Computed values

At the OFR2 level, ZnCN2 (zinc carbodiimide) [No. 122] shows a theoretical band gap of 3.33 eV. In experiments on ZnCN2 (I-42d), the band gap is 4.32 eV (indirect gap).

According to r2SCAN, a neutral W vacancy defect in MnWO4 (manganese tungsten oxide) [No. 2] (36-atom cell) has an electronic density of states near the Fermi level (within about 0.4 eV) of 0.085 states/eV per atom, a spin polarisation of the electronic states near the Fermi level of 79.42 %, a M_tot per cell of 2 μ_B and a largest local spin magnetic moment μ_spin of 4.406 μ_B.

At the r²SCAN+rVV10 level, Ti3MoC4 (11-20) [No. 166] (6.1 Å film) shows an electronic density of states near the Fermi level (within about 0.2 eV) of 0.418 states/eV per atom.

At the HSE06 level, CaAgAsO4 (100) [No. 82] (11.1 Å film) shows a theoretical direct band gap of 3.524 eV.

According to r2SCAN, Cu3Al4 [No. 166] has a cell parameter a of 2.784 angstrom, a unit-cell edge length c of 42.98 angstrom, a D_calc of 5.157 g/cm^3, a nearest-neighbor distance averaged over all atoms of 2.565 angstrom and a closest atom–atom distance of 2.552 angstrom.

At the HSE12s+SOC level, the (11-20) surface of TaNbC2 [R3m] (9.3 Å film) shows a vacuum work function of 3.94 eV.

According to r2SCAN, Ta4NbIr5 (101) [No. 123] (11.3 Å film) has a γ_surf of 2.99 J/m^2.

According to optPBE-vdW, neutral Ga on the Al site (site 2 of 2) in Ga2Al2AsSb3 [No. 156] (32-atom cell, from the pure elements) (remark: doubtful: it includes the strain energy of another functional's geometry) has an energy of formation of 0.15 eV.

According to PET-OMat-S+D3(BJ) (machine-learned potential), a Sb-for-Te substitution in Hg3Se2Te [No. 25] (1 in 4) has a substitution energy of 0.91 eV.

At the PBEsol level, the (100) surface of NiTa2O6 [P42/mnm] (7.1 Å film) shows a magnetic moment of 0.22 μ_B/atom.

At the PBEsol level, Ru4CoNi3Al8 [No. 139] shows an electronic density of states near the Fermi level (within about 0.4 eV) of 0.254 states/eV per atom and a mixing enthalpy with respect to P4/mmm RuCoAl2 and P4/mmm RuNiAl2 of -9.944 meV/atom.

According to r2SCAN, a slab cut parallel to the (100) plane of Fe7Ni3 (about 13 Å thick ({110} on the underlying cubic axes), with Mn for the outermost Fe) has a magnetic moment of 2.33 μ_B/atom.

At the r²SCAN+D3(BJ) level, NaLiSeO4 (100) [No. 82] (13.2 Å film) shows an electron affinity χ of 3.19 eV.

At the LAK level, a neutral La vacancy in LaPd2O4 [I41/a] (28-atom cell, from the pure elements) (remark: doubtful: it includes the strain energy of another functional's geometry) shows an energy of formation of 12.92 eV.

At the HSE12s level, BaPdGe2 [No. 166] shows an electronic density of states near the Fermi level (within about 0.2 eV) of 0.312 states/eV per atom and an average Fermi velocity of 6.320 10⁵ m/s.

At the HSE06 level, the (100) surface of Ni3Si (trinickel silicide) [No. 139] (3.5 Å film) shows a vacuum work function of 4.65 eV.